LiZnP in #186 / HSE06 / computed band gap 1.99 eV [measured: LiZnP (half-Heusler, F-43m): band gap 2.04 eV]
MgSn2Cl6 in #146 / r²SCAN+rVV10 / computed band gap 3.99 eV
Sr3MgPbSn in Pmc21 / HSE06 / computed band gap 0.21 eV
TcP3 in #62 / HSE06 / computed band gap 0.94 eV
CsNaTe in #129 / G0W0 with spin-orbit coupling / computed band gap 3.52 eV
Rb2CaBr4 in I4/mmm / HSE06 / computed band gap 5.33 eV
YZnAsTe in #156 / HSE06 with spin-orbit coupling / computed band gap 0.68 eV
Lu2CSe in #194 / r²SCAN+rVV10 / computed band gap 0.00 eV
SmMgN2S in #129 / r²SCAN+rVV10 (remark: 4f levels left out) / computed band gap 0.29 eV
Sr2VSeS4 in #2 / r²SCAN+rVV10 / computed band gap 1.33 eV
PbCl2·2H2O in #1, NSP calculation / r²SCAN+rVV10 / computed band gap 4.05 eV
Tl2AgGaF6 in #166 / HSE06 / computed band gap 4.94 eV
LaAuS in #62 / PBE / computed band gap 0.43 eV
TlVI4 in I41/a / r²SCAN+U+rVV10 / computed band gap 1.50 eV
YCuTe2 in #156 / HSE06 / computed band gap 1.19 eV [measured: YCuTe2 (low-temperature trigonal, P-3m1): band gap 0.6 eV (ceramic)]
LaMo2Re2Si2 in Cmmm / r2SCAN / computed band gap 0.00 eV